Simulation summary

## In3Al2P4N (space group R3m)
r²SCAN+rVV10 results
mean atomic volume: 21.3 Å^3/atom

## Cs2RuBr2Cl4 (space group No. 139)
MACE-MPA-0 (machine-learned potential) results
mean atomic volume: 35.1 Å^3/atom

## Na2ZnSiSe4 (space group No. 82)
LDA results
mean atomic volume: 24.2 Å^3/atom

## Sr2CaPbTe4 (space group No. 10)
PBEsol results
mean atomic volume: 34.3 Å^3/atom

## 4Hb-TaS2 (space group No. 194), ε_biax = -2.25% in the (11-20) plane
rVV10 results
mean atomic volume: 19.1 Å^3/atom
measured: unstrained TaS2 (Fmm2): volume = 35.06 Å³/atom (diffraction)

## Mn3Sn (space group No. 221)
HISS results
remark: not the ground state
mean atomic volume: 19.7 Å^3/atom
measured: Mn3Sn (P63/mmc): volume = 15.77 Å³/atom (diffraction)

## Ba3SnS4 (space group No. 25), pressurized to 2 GPa
AM05 results
mean atomic volume: 28.3 Å^3/atom

## IrPdCuAl (space group No. 216)
r²SCAN+rVV10 results
mean atomic volume: 13.2 Å^3/atom

## In4AsPBi2 (space group I-4)
N12 results
mean atomic volume: 32.1 Å^3/atom

## ScAlIn (space group No. 216)
HSE12s results
mean atomic volume: 23.0 Å^3/atom

## Ti (space group No. 72)
PBEsol results
mean atomic volume: 16.7 Å^3/atom
measured: Ti (P63/mmc): volume = 17.66 Å³/atom (diffraction)

## La3ZnIn2 (space group No. 123), ε_biax = +2.25% in the (001) plane
PBEsol results
mean atomic volume: 28.4 Å^3/atom

## MgTiZrPd (space group Cmm2)
r2SCAN results
mean atomic volume: 18.8 Å^3/atom

## Ba2Ga3Si (space group Amm2)
vdW-DF2 results
mean atomic volume: 30.8 Å^3/atom

## TlInBr2Cl (space group No. 1)
PET-OMAD-S (machine-learned potential) results
mean atomic volume: 33.7 Å^3/atom

## NbCo4Al (space group No. 216), uniaxially strained by +1.5% along [001]
LDA results
mean atomic volume: 11.5 Å^3/atom

## BaSrMg (space group F-43m)
HISS results
mean atomic volume: 54.8 Å^3/atom

## Ca4Au4As3P (space group No. 42)
AM05 results
mean atomic volume: 21.9 Å^3/atom

## CuGa2AsSeS (space group C2221)
r2SCAN results
mean atomic volume: 21.0 Å^3/atom

## CuAlI4 (space group No. 82)
PBEsol results
mean atomic volume: 35.6 Å^3/atom

## In2Ga2Se2STe (space group Cm)
LDA results
mean atomic volume: 26.5 Å^3/atom

## Li2YO6I (space group No. 148)
mBEEF results
mean atomic volume: 11.5 Å^3/atom

## Hf2TaCN2 (space group No. 107)
PET-OMat-S (machine-learned potential) results
mean atomic volume: 11.6 Å^3/atom

## Sc4PtIr3 (space group No. 139)
PBEsol results
mean atomic volume: 16.5 Å^3/atom